Computed values

Within rev-vdW-DF2, a (100)-oriented Cu$_3$Ti surface (No. 59) (slab thickness = 8.5 Å) (remark: doubtful: it includes the strain energy of another functional's geometry) is found to have a surface energy of 1.94 J m-2.
LiAlTe2 (I-42d) was studied in HISS, where its theoretical E$_g$ equals 3.34 eV.
The point defect $\mathrm{Zn_{Si}}$ in rutile-type SiO$_2$ (substitution level 1/8) was studied in PBEsol, where its ΔE$_{sub}$ equals 7.83 eV.
Within PBEsol, a neutral He interstitial in Cu3GeTe4 (I-42m) (32-atom cell, from the pure elements) is found to have a defect formation energy of 0.66 eV.
Within r2SCAN+rVV10, the point defect $\mathrm{Ca_{Ga}}$ in wolframite-type TaGaO$_4$ (substitution level 1/4) is found to have a ΔE$_{sub}$ of 0.06 eV.
The point defect $\mathrm{Sb_{As}}$ (6-fold site) in As$_2$SSe$_2$ (No. 12) (substitution level 1/12) was studied in mBEEF (remark: doubtful: it includes the strain energy of another functional's geometry), where its ΔE$_{sub}$ equals -0.17 eV.
A neutral Ni-on-Se antisite in a sheet of Ni5SiSe2 (32-atom cell) was studied in LDA, where its largest single-site spin moment (m$_{max}$) equals 0.000 μB.
The neutral point defect $\mathrm{V_{Sb}}$ in ordered AlP$_{0.8}$Sb$_{0.2}$ (No. 82) (40-atom supercell) was studied in rMS-RPBEl, where its M$_{tot}$ per cell equals 0.999 μB and its largest single-site spin moment (m$_{max}$) equals 0.041 μB.
Within rVV10, YClBr$_2$ (No. 12) (remark: without LO-TO splitting) is found to have a highest-frequency Γ mode without LO–TO splitting of 253 cm-1.
A 2D slab of Mo$_2$NbS$_5$Se (No. 8) (1-layer slab) was studied in N12 (remark: doubtful: it includes the strain energy of another functional's geometry), where its formation energy per atom equals -0.91 eV/atom.
B replacing Zn (site 2 of 2) in cadmium mercury zinc sulfide CdHg3Zn2S6 (P3m1, no. 156) (1 in 6) was studied in r²SCAN (remark: doubtful), where its ΔE$_{sub}$ equals 3.28 eV.
Within HSE06, a (100)-oriented Os$_2$GdSi$_2$ surface (No. 139) (slab thickness = 6.2 Å) is found to have a theoretical E$_g$ of 0.00 eV.
Within optB88-vdW, a (10$\bar{1}$0)-oriented Zn$_2$IrY$_3$Mg$_3$ surface (No. 189) (slab thickness = 12.3 Å) (remark: doubtful: it includes the strain energy of another functional's geometry) is found to have a surface energy of 1.15 J m-2.
a (100)-oriented Ag$_4$Pd$_5$ surface (No. 139) (slab thickness = 16.8 Å) was studied in HSEsol, where its E$_{vac}$ − E$_F$ equals 4.58 eV.
Within SOGGA11, MnFe2Pt2Ni (P2/m) is found to have a N(E) within ~0.4 eV of E$_F$ of 1.058 states/eV per atom and a largest single-site spin moment (m$_{max}$) of 3.569 μB.
Within vdW-DF3-opt1, Ge$_3$SiC (No. 12) is found to have a N(E) within ~0.4 eV of E$_F$ of 0.090 states/eV per atom.
The neutral point defect $\mathrm{V_{P}}$ in ordered AlP$_{0.25}$As$_{0.25}$Sb$_{0.5}$ (No. 156) (32-atom supercell) was studied in LDA (remark: doubtful), where its M$_{tot}$ per cell equals 0.317 μB and its largest single-site spin moment (m$_{max}$) equals 0.025 μB.
Within r2SCAN+SOC, a (11$\bar{2}$0)-oriented AuLaGe surface (No. 187) (slab thickness = 8.8 Å) is found to have a N(E) within ~0.2 eV of E$_F$ of 0.621 states/eV per atom.
Within HISS, a (11$\bar{2}$0)-oriented GaZnAg$_2$Sc$_4$ surface (No. 166) (slab thickness = 9.5 Å) (remark: doubtful: it includes the strain energy of another functional's geometry) is found to have a surface energy of 1.38 J m-2.
The neutral point defect $\mathrm{Li_{i}}$ in ordered In$_{0.8}$Al$_{0.2}$P$_{0.8}$Sb$_{0.2}$ (No. 44) (vs. pure elements, 30 atoms/cell) was studied in r²SCAN, where its defect formation energy equals 0.32 eV.
Within optB88-vdW, the (100) surface of Sc5SiSe4 (I4/m) (12.8 Å film) is found to have an E$_{vac}$ − E$_F$ of 3.39 eV.
a (010)-oriented ordered Ga$_{0.6}$Al$_{0.4}$P$_{0.2}$As$_{0.8}$ surface (No. 8) (slab thickness = 6.0 Å) was studied in HSE06, where its theoretical smallest valence-to-conduction band gap at the same k-point equals 1.161 eV.
ordered MoSe$_{1.5}$Te$_{0.5}$ (No. 2) was studied in HSE06+D3(BJ), where its theoretical E$_g$ equals 0.00 eV. As measured, MoSe1.5Te0.5 (alloy, P63/mmc) has an optical gap of 1.42 eV (1 layer, photoluminescence peak).
Within PET-OMat-S (machine-learned potential), ZnAu$_8$Hf$_2$ (No. 71) is found to have a Hill shear modulus of 26.85 GPa, a Young's modulus (Voigt–Reuss–Hill average) of 75.38 GPa, a Hill-averaged Poisson ratio of 0.404, an isotropic aggregate V$_P$ of 3.186 km s⁻¹, a transverse wave speed c$_T$ in a polycrystalline solid of 1.281 km s⁻¹ and a Debye temperature derived from elastic moduli of 163.5 K.